DFT results

DFT-PBEsol predicts that Al2Be2Y [I4/mmm] has a resistivity at 300 K of a square wire 8 nm wide of 27.5 μΩ cm.
DFT (r2SCAN) predicts that CuPdTbP2 [I-4m2] has an energy of formation of -0.9 eV/atom.
DFT-PBEsol gives ScSn4 [Cmcm] a density of 6.97 g/cm³ and a states at Fermi level of 0.56 per eV per atom.
hybrid DFT (HSE06) gives HgBi2S4 [Fd-3m] a computed band gap of 0.6 eV. Measurements on HgBi2S4 (C2/m) find a band gap of 1.41 eV (powder, diffuse reflectance).
r²SCAN+rVV10 predicts that Ba3I5Cl [Amm2] has an energy of formation of -2.2 eV/atom.
DFT (r2SCAN) predicts that NiCaGe2 [Cmcm] has a computed band gap of 0.0 eV.
r²SCAN+rVV10 predicts that Be2LiKF6 [P3] has a volume of 16 Å³/atom.
r²SCAN+rVV10 predicts that PbRaO3 [Pm-3m] has a net moment of 0.0 μB/atom.
hybrid DFT (HSE06) gives SbOBr [C2/m] a computed least direct gap of 3.09 eV.
DFT (r2SCAN) gives RePtB [P-6m2] an energy of formation of -0.3 eV/atom.
r²SCAN+rVV10 gives NiK2Cl6 [Fm-3m] an energy of formation of -1.5 eV/atom.
r²SCAN+rVV10 gives Zr3K2O7 [P2_1/m] a volume of 16 Å³/atom.
DFT (r2SCAN) gives ScLaF6 [R-3m] a volume of 13 Å³/atom.
DFT (r2SCAN) predicts that GeOsS [P2/m] has an energy of formation of -0.1 eV/atom.
DFT (r2SCAN) predicts that SnLi [Pm-3m] has a net moment of 0.0 μB/atom.
r²SCAN+rVV10 gives Pb2(BO3)I [P321] a net moment of 0.0 μB/atom.
DFT (r2SCAN) gives TiSnOF4 [P4] an energy of formation of -3.0 eV/atom.
DFT (r2SCAN) gives Mo2MgO7 [P2_1/c] a computed Kane energy of the transition across the least direct gap of 0.05 eV.
DFT (r2SCAN) predicts that BeLi2H4 [I-4] has a volume of 9 Å³/atom. In the lab, BeLi2H4 (P21/c) shows a volume of 8.76 Å³/atom (293 K, diffraction).
r²SCAN+D4 predicts that Li3Ti4N9 [C2/m] has a net moment of 0.0 μB/atom.
r²SCAN, for one domain at 0 K predicts that NaTaO2 [R3m] has a size of the longitudinal piezoelectric coefficient d along c of 0.2 pC/N.
DFT (r2SCAN) gives In3Li2 [P4/nmm] a density of 5.66 g/cm³, an energy above competing phases of 44 meV/atom, a cohesive energy of 2.35 eV/atom and a states at Fermi level of 0.36 per eV per atom.
hybrid DFT (HSE06) gives tetragonal ReCsO4 [I4_1/a] a computed band gap of 6.0 eV.
DFT (r2SCAN) gives Sn2PN3 [Cmc2_1] a volume of 15 Å³/atom.
DFT (r2SCAN) gives SrHf4P6O24 [R-3] (remark: without LO-TO splitting) a top optical phonon of 1222 cm-1.
Boltzmann equation in PET-MAD, on a structure that the potential relaxed and DFT didn't gives Ba2CaInBi3 [Cmce] (temperature: 300) a share of the lattice thermal conductivity that is tunnelling between modes at 300 K by the Boltzmann equation in a learned potential of 21 %, a share of the heat-carrying phonons' scattering that is by four-phonon collisions at 300 K by the Boltzmann equation in a learned potential of 10 % and a free path beyond which half of the heat is carried at 300 K by the Boltzmann equation in a learned potential of 37.2 nm.
DFT (r2SCAN) predicts that Ga2NiY [Cmcm] has a density of 6.96 g/cm³, an energy above competing phases of 14 meV/atom, a cohesive energy of 4.31 eV/atom and a states at Fermi level of 0.36 per eV per atom.
hybrid DFT (HSE06) gives Ga3AsP2 [Imm2] a computed band gap of 2.1 eV.
r²SCAN+rVV10 gives AgSnBSe4 [I-4] (remark: without LO-TO splitting) a top optical phonon of 581 cm-1.
DD-r²SCANH with spin-orbit coupling predicts that Cs2TeBr6 [P-3m1] has a computed band gap of 3.2 eV. In experiments on Cs2TeBr6 (Fm-3m), the optical gap is 2.2 eV (optical).
hybrid DFT (HSE06) gives BiPoBr [P-3m1] a computed band gap of 1.1 eV.
DFT (r2SCAN) predicts that Be2SbI [I-42d] has an electronic permittivity by r2SCAN of 7.13.